In the lab, YPt2 (Fd-3m) shows a volume of 18.12 Å³/atom (diffraction). At the PBEsol level, YPt2 [Fd-3m] (compare: structure) shows a volume V from the PBE functional revised for solids (PBEsol) of 18.26 Å3/atom and a formation energy calculated with the PBEsol functional of -1.105 eV per atom.
At the r²SCAN+rVV10 level, B2 F7 K1 [Pc] shows an atomic volume of 12.8 Å3/atom.
At the r2SCAN level, F2 Ge1 I4 In1 [P3] (element: Ge) shows an average Ge 3d5/2 screening shift of 1.07 eV.
According to PBEsol, at 300 K with vibrations, C2 Zr3 [C2/m] has an atomic volume at 300 K with phonon contributions (PBEsol) of 15.41 Å3/atom.
According to r²SCAN, from the optical spectrum, YGeS [P4/nmm] (wavelength: 633, thickness: 10) has an intraband plasma frequency of 5.59 eV.
According to PET-OMat, anharmonic (SCPH), static frequency at 300 K, on a structure that the potential relaxed and DFT didn't, Sr3HfP3H [Pm-3m] (temperature: 300) has a lowest static optical phonon frequency at Γ (SCPH, ML potential, 300 K) of -63 1/cm.
According to r²SCAN+D4, thorium ditelluride [P4/nmm] has an atomic volume of 32.4 Å3/atom.
According to r²SCAN with spin-orbit coupling, by independent particles and with the shift to HSE06's gap, where absorption reaches 1 per μm, AgTe [Pnma] (gap: HSE06, wavelength: 589, thickness: 30) has an absorption onset (α = 1 μm⁻¹) with SOC of 0.79 eV.
At the r²SCAN+D4 level, Bi1 Li1 S2 [Fd-3m] shows a calculated band gap Eg of 2.23 eV.
At the HSE06 level, Al1 Na2 O4 Rh1 [C2/m] shows a calculated minimum direct energy gap of 3.70 eV.
According to HSE06, Hg1 Li2 Sb2 Zn1 [P-4m2] has a calculated band gap Eg of 0.18 eV.
According to r²SCAN+rVV10, from the elastic constants, CsPbSb [Imm2] has a longitudinal elastic wave velocity of the polycrystalline aggregate of 2.01 km s⁻¹, a polycrystalline shear wave velocity vs of 1.17 km s⁻¹ and an elastic Debye temperature of 112 K.
According to r²SCAN+rVV10, N1 Sc1 Se5 Ta2 [P-1] has a ΔEf of -1.10 eV per atom.
At the r2SCAN level, Cu1 La3 S7 Sn1 [P6_3] shows a clamped-ion dielectric permittivity ε(∞) of 6.79, a lowest optic-mode frequency ω_opt,min of 46 1/cm, a highest phonon frequency at Γ with the non-analytical term correction of 395 1/cm, a highest principal index of refraction of 2.62 and a mean Born effective charge Z* of tin of 3.24 e.
At the r²SCAN+rVV10 level, ordered K0.5Li0.5Br [Cmcm] shows a ΔEf of -1.85 eV per atom.
At the PBEsol level, Pd1 Rh1 Si1 [F-43m] shows a ΔEf of -0.76 eV per atom.
According to the Bethe-Salpeter equation (on r²SCAN's bands), BaSnF4 [P4/nmm] has an Eb^BSE (lowest singlet exciton) of 0.938 eV, an E(first bright exciton) − E(S1) of 0.000 meV, an energy spacing from the lowest singlet exciton (S1) to the first nondark one of 0.000 meV, a first bright exciton's total oscillator strength of 6.46 per nm³, a f_osc (first bright exciton, optimal polarization) of 9.7 per nm³ and a ΔEST of 594.8 meV.
According to r²SCAN+D4, Al1 Br3 Cl4 Te1 [P-3] has an atomic volume of 31.5 Å3/atom.
As measured, YCu2In (Fm-3m) has a volume of 17.98 Å³/atom (diffraction). At the r2SCAN level, YCu2In [P63/mmc] shows an atomic volume of 18.6 Å3/atom.
According to r²SCAN+D4, C2 Ga1 Lu1 Zn1 [P3m1] has a total magnetic moment per atom of 0.00 μ_B/atom.
At the r2SCAN level, sulvanite-type copper vanadium telluride shows a clamped-ion dielectric permittivity ε(∞) of 10.11, a minimum optical phonon frequency at q = 0 of 64 1/cm and a highest phonon frequency at Γ with the non-analytical term correction of 294 1/cm.
At the r²SCAN, from the Fermi surface level, Ta1 Tc1 [Pm-3m] shows a ⟨ωp⟩ of 5.41 eV.
According to r2SCAN, LaSc5Zn6 [P4/mmm] has a calculated band gap Eg of 0.00 eV.
In experiments on Mo2 Ru1 Se4 (Chevrel phase, R-3), the band gap is 1.3 eV. According to HSE06, Mo2 Ru1 Se4 [P-1] has a calculated band gap Eg of 0.92 eV.
At the r²SCAN+rVV10 level, Bi1 Br3 Ca3 [Pm-3m] shows a volumetric mass density of 4.14 g/cm3, an energy above the lowest-energy combination of other phases of 19 meV/atom and a cohesive energy (E_coh) of 3.81 eV per atom.
At the r²SCAN with independent particles and r²SCAN's gap level, Ge1 H1 K1 Sn1 [P3m1] shows an ε∞ (IPA) of 10.37 and a polarization-dependent absorption edge shift of 1.21 eV.
Experimentally, Ga2S3 (Cc) has a highest zone-centre phonon of 407 cm⁻¹ (powder, Raman scattering). According to r²SCAN+rVV10, gallium(III) sulfide [C2] (remark: without LO-TO splitting) has a top zone-centre optical mode of 420 1/cm.
According to r²SCAN, for one domain at 0 K, Ga5 La3 O14 Zr1 [P321] has an absolute c-axis piezoelectric strain coefficient d33 of 0.0 pC/N.
At the HSE06 level, Cd2 K2 O7 Si2 [P-31m] shows a calculated band gap Eg of 4.40 eV.
According to r2SCAN, Be4 N2 P1 [Fd-3m] has a ΔEf of -0.65 eV per atom.
According to HSE06, Au1 K1 Se1 [Cmcm] has a calculated band gap Eg of 2.74 eV.
At the r²SCAN+rVV10 level, K4Ge(P2S6)2 [C2/c] shows a static dielectric constant κ of 6.9.